Calculated properties

compound  symmetry  system  method  remark  result  measured
AuCrS2  R-3m  -  LDA  -  largest spin moment on one atom 2.672 μB  -
SrS  -  (001) thin film, about 9 Å thick, with barium in place of the outermost strontium  HSE06  -  computed band gap 2.9 eV  -
4H-GaSe  -  -  r2SCAN+D3(BJ)  -  hole mass (harmonic mean over directions) 0.310 m_e  GaSe (P63mc): hole mass = 1.17 m_e (film, 3 layers, in the basal plane, room-temperature ARPES)
monoclinic ZrHfO4  P21/m  -  PBEsol  -  lattice constant a 5.783 Å; lattice constant b 3.445 Å; lattice constant c 7.355 Å  -
zinc-blende AlP  F-43m  -  PBE  -  volume 21 Å³/atom  -
orthorhombic CoNiCu(010) surface  Imm2  thickness t = 7.0 Å  EAM (force field)  -  surface energy 1.8 J/m2  -
trigonal TiSnSi2O8  P3m1  -  HSEsol  -  computed band gap 5.2 eV  -
orthorhombic BiNbTe4(100) surface  Pmn21  thickness t = 3.8 Å  PBEsol  -  surface energy 0.2 J/m2  -
orthorhombic CoFe(010) surface  Cmme  thickness t = 7.9 Å  WC  -  net magnetic moment 2.2 μB/atom  -
orthorhombic InAl2N3(110) surface  Cmc21  thickness t = 9.8 Å  r2SCAN  -  mean distance to the nearest neighbour 1.893 Å; distance between the film's outermost nuclei 8.080 Å; shortest distance between two atoms 1.787 Å  -
fcc Ti(110) surface  -  thickness t = 8.6 Å  PBEsol  -  density of states within about 0.2 eV of the Fermi level 1.508 states/eV per atom  -
monoclinic HfZrTi2O8  Pm  -  PBEsol  -  computed widest gap near the Fermi level 3.385 eV; computed gap between filled and empty levels 3.385 eV  -
rhombohedral BN  -  nanosheet, 2-layer  LDA  -  hole mass (harmonic mean over directions) 1.335 m_e  -
NaCrSe2  -  (11-20) thin film, thickness ≈ 8 Å, indices referred to the ordered cell, Ag substituted for the outermost Na  PBE  -  electron affinity 4.8 eV  -
orthorhombic Li2GeO3(100) surface  Cmc21  thickness t = 14.4 Å  HSE06@PBE  -  electron affinity 2.0 eV  -
diamond cubic Si  Fd-3m  (111) surface, 9.4 Å film, hydrogen-capped  HSE06@PBE  -  electron affinity 3.4 eV  -
Ta4NbN5  Amm2  -  r2SCAN  -  density of states within about 0.4 eV of the Fermi level 0.050 states/eV per atom  -
corundum-type In2O3  R-3c  -  LAK  -  computed smallest direct gap 2.121 eV  In2O3 (cubic, Ia-3): band gap = 2.8 eV
Al6As5P  P31m  (10-10) surface, 12.1 Å film  r2SCAN+D3(BJ)-ATM  -  surface energy 0.9 J/m2  -
cubic NdS  Fm-3m  -  PBEsol  -  lattice constant a 5.674 Å  a = 5.69 Å (NaCl type)
SnGe2Si5C4  Pm  -  PET-MAD-S 1.6 (machine-learned potential)  doubtful: the cell and its end members may not have kept one structure  energy of mixing from Ge3Si5C4 and Sn3Si5C4 in the Pm structure 13.34 meV/atom  -
rhombohedral PbSiC2  R3m  neutral Si-on-Pb antisite defect (SiPb), (0001) biaxial strain ε = -1% (indexed on the ordered crystal's axes), 28 atoms per cell, elemental reference states  PET-OMAD-S (machine-learned potential)  -  formation energy -3.9 eV  -
trigonal InGaAlN3  P3m1  substitutional C on the N site (CN) (next to 1 Ga and 3 In), site fraction 1/18  PBEsol  doubtful: the moment doesn't fit the electron count, so bands are partly filled on this k-mesh  computed widest gap near the Fermi level 0.226 eV; computed gap between filled and empty levels 0.000 eV  -
GeSi2C2Sn  P3m1  -  SevenNet-0 (machine-learned potential)  -  shear modulus (Hill average) 42.25 GPa; Young's modulus (Hill average) 111.2 GPa; elastic constant C11 163.8 GPa; elastic constant C12 68.92 GPa; elastic constant C13 66.76 GPa; elastic constant C33 172.3 GPa  -
ScInN2  P3m1  (11-20) surface, 5.3 Å film  PBEsol  -  computed band gap 0.9 eV  -
RuSe2  Pnnm  -  PBE  -  lattice constant a 4.920 Å; lattice constant b 6.012 Å; lattice constant c 3.788 Å; density 7.678 g/cm³; mean distance to the nearest neighbour 2.473 Å; shortest distance between two atoms 2.473 Å  RuSe2 (pyrite, Pa-3): density = 8.25 g/cm³
BiInSb2Te6  Cm  sheet, 1 layer  PBE+D3(BJ)  -  mean distance to the nearest neighbour 2.997 Å; height between the outermost atoms 7.417 Å; lattice constant a 4.275 Å; lattice constant b 7.374 Å  -
tetragonal CoNiSi4  P4/mmm  neutral Co-on-Ni antisite defect (CoNi), 24-atom simulation cell  PBE  -  density of states within about 0.4 eV of the Fermi level 0.223 states/eV per atom  -
monoclinic AgAlCl4  C2/m  -  PET-OMat-S+D3(BJ) (machine-learned potential)  without LO-TO splitting  highest zone-center phonon frequency 403 cm-1  -
Cr2MoSi  Ama2  -  LDA  doubtful: it includes the strain energy of another functional's geometry  energy of mixing from Cr3Si and Mo3Si in the Pm-3n structure 58.90 meV/atom  -
Si3C  Imm2  (110) surface, 9.7 Å film  r2SCAN  -  mean distance to the nearest neighbour 1.876 Å; distance between the film's outermost nuclei 9.001 Å; shortest distance between two atoms 1.777 Å  -
SbGaSe2Te  R3m  sheet, 2 layers  r2SCAN+D3(BJ)  doubtful: it includes the strain energy of another functional's geometry  cleavage energy 0.4 J/m2  -